DFT results

In₃HfRh₈ (space group P3m1, #156) by r2SCAN+SOC => volume 16 Å³ per atom
Ti₂CoNiGe₂ (space group Pmc2₁, #26) by PET-OMat-S (machine-learned potential) => volume 14 Å³ per atom
TaW3S4Se4 (space group Imm2), -0.8% biaxial strain in the (010) plane by r2SCAN+D3(BJ) => volume 19 Å³ per atom
C-type scandium oxide by MACE-MPA-0 (machine-learned potential) => volume 12 Å³ per atom [experiment: volume 11.80 Å³/atom (diffraction)]
Ru₃Ni₂Al₅ (space group P2/m, #10), (001) biaxial strain, ε = -0.75% by r2SCAN => volume 13 Å³ per atom
rock-salt yttrium monoselenide (space group Fm-3m, #225) by LDA => volume 23 Å³ per atom [experiment: volume 23.76 Å³/atom (diffraction)]
TlFeSe2 (space group C2/m), -1% uniaxial strain along [010] by HSE06 (remark: not the ground state; doubtful) => volume 26 Å³ per atom [experiment: unstrained TlFeSe2 (C2/m): volume 25.75 Å³/atom (diffraction)]
TiGeO₄ (space group I-4, #82) by r2SCAN+D3(BJ)-ATM => volume 20 Å³ per atom
TaSn₂SSe₅ (space group P3m1, #156), (0001) biaxial strain, ε = -0.75% by r2SCAN+D3(BJ) => volume 24 Å³ per atom
Mo₃Ga₂ (space group P4/mbm, #127) by r2SCAN => volume 15 Å³ per atom
TaRh₂Al (space group P4/mmm, #123), -1% uniaxial deformation along [110] by r2SCAN => volume 14 Å³ per atom
LiIn₂S₃I (space group Cm, #8) by HSE06 => volume 28 Å³ per atom
Rb₂NaMnH₆ (space group P-3m1, #164) by HSEsol => volume 17 Å³ per atom
Cs₂CaSnO₄ (space group P-1, #2), P2/m-ordered by PBEsol => volume 17 Å³ per atom
titanium(III) sulfide (Ti₂S₃) (space group R-3, #148) by r2SCAN+D3(BJ)-ATM => volume 17 Å³ per atom
FeB-type zirconium monogermanide by MACE-MPA-0 (machine-learned potential) => volume 19 Å³ per atom
CaAuP (space group P6₃/mmc, #194) by MACE-MPA-0 (machine-learned potential) => volume 21 Å³ per atom [experiment: volume 20.47 Å³/atom (diffraction)]
SrTa2O6 (space group C2/m), +0.5% biaxial strain in the (100) plane by SevenNet-l3i5 (machine-learned potential) => volume 15 Å³ per atom [experiment: unstrained SrTa2O6 (Pnma): volume 13.12 Å³/atom (diffraction)]
Sc₃Ni₂Ag₃ (space group P-62m, #189) by r2SCAN => volume 17 Å³ per atom
Fe₆NO (space group R-3, #148) by HSE06 (remark: doubtful) => volume 11 Å³ per atom
Ca2Al3Ga5 (space group Amm2), +1% biaxial strain in the (010) plane by PET-OMat-S (machine-learned potential) => volume 21 Å³ per atom
NbMoAuAl₅ (space group Pmm2, #25) by r2SCAN => volume 16 Å³ per atom
ZrTi2MoZn2 (space group Cmmm), -3% uniaxial strain along [001] by HSE12s => volume 17 Å³ per atom
La₂Ni₄Sb₂CN (space group C2/m, #12) by HSE03 => volume 16 Å³ per atom